* hexagonal N1 Sn1 Ti2 [P6₃/mmc]: r²SCAN volume per atom 14.5 Å³/atom
* monoclinic Ga1 O10 Rb2 Ta3 [Cm]: r²SCAN volume per atom 15.2 Å³/atom
* monoclinic Au3 Bi2 Na1 Rb2 [C2/m]: r²SCAN+rVV10 net magnetization 0.00 μB per atom
* ScPtCu [Pmma]: r²SCAN net magnetization 0.00 μB per atom
* orthorhombic Cl2 O4 U1 Zr1 [Amm2]: r²SCAN+rVV10 net magnetization 0.00 μB per atom
* NbMnNi2Sb2 [P-4m2]: r²SCAN+rVV10 ΔH_f -0.32 eV atom⁻¹
* tetragonal europium(III) phosphate (EuPO₄) [I4₁/amd]: r²SCAN ΔH_f -2.97 eV atom⁻¹; vs experimental value: EuPO4 (P21/c): formation enthalpy = -3.231 eV/atom (powder, 298 K, oxide melt solution calorimetry)
* orthorhombic Na2 Pt1 Se2 [Cmc2₁]: DD-r²SCANH with spin-orbit coupling calculated band gap 2.06 eV
* cubic Bi1 Er1 Pd1 [F-43m]: PBE mass density 10.70 g cm⁻³, density of states at the Fermi level 0.02 per eV per atom
* Mn2Ni4InSn [R-3m]: r²SCAN volume per atom 13.7 Å³/atom
* rhombohedral ferrous sulfide (FeS) [R3m]: r²SCAN+rVV10 mass density 4.51 g cm⁻³, formation energy ΔE_cp relative to the most competing phases 79 meV atom⁻¹, cohesive energy of the solid 4.45 eV atom⁻¹, density of states at the Fermi level 0.06 per eV per atom; vs experimental value: FeS (phase not stated): cohesive energy = 792 kJ/mol (heats of formation); FeS (troilite, P-62c): density = 4.84 g/cm³
* monoclinic Br1 Cl2 V1 [C2/m]: PBE volume per atom 29.9 Å³/atom
* CaRhO3 [Cmcm]: r²SCANh net magnetization 0.00 μB per atom
* Pb2HfTiO6 [Cm]: HSE06 ΔH_f -2.46 eV atom⁻¹
* CuAu2TaTe4 [P-42m]: HSE06 calculated band gap 1.41 eV
* tetragonal Cu2 Li1 S4 Sb1 [I-42m]: HSE06 calculated band gap 1.50 eV
* orthorhombic MnHPO₄·H₂O [Ama2]: PBE0 PBE0 band gap 5.89 eV
* orthorhombic Cu1 Ga1 Y1 [Imm2]: r²SCAN mass density 6.53 g cm⁻³, formation energy ΔE_cp relative to the most competing phases -38 meV atom⁻¹, cohesive energy of the solid 4.20 eV atom⁻¹, density of states at the Fermi level 0.41 per eV per atom
* hexagonal Ca1 Li1 Sb1 [P6₃mc]: r²SCAN ΔH_f -1.08 eV atom⁻¹
* rhombohedral Al2 As2 Pb1 S1 [R3m]: r²SCAN mass density 5.04 g cm⁻³, formation energy ΔE_cp relative to the most competing phases 52 meV atom⁻¹, cohesive energy of the solid 3.72 eV atom⁻¹
* trigonal Be2 F5 K1 [P321]: r²SCAN+rVV10 net magnetization 0.00 μB per atom
* orthorhombic Al1 Cs2 Li1 Sb2 [Ibam]: r²SCAN+rVV10 mass density 4.41 g cm⁻³, formation energy ΔE_cp relative to the most competing phases -51 meV atom⁻¹, cohesive energy of the solid 2.76 eV atom⁻¹
* trigonal Au6 Pb1 Rb2 [P-3m1]: r²SCAN bulk elastic modulus 52 GPa
* CsAg3TiS4 [P-43m]: r²SCAN high-frequency dielectric constant 4.73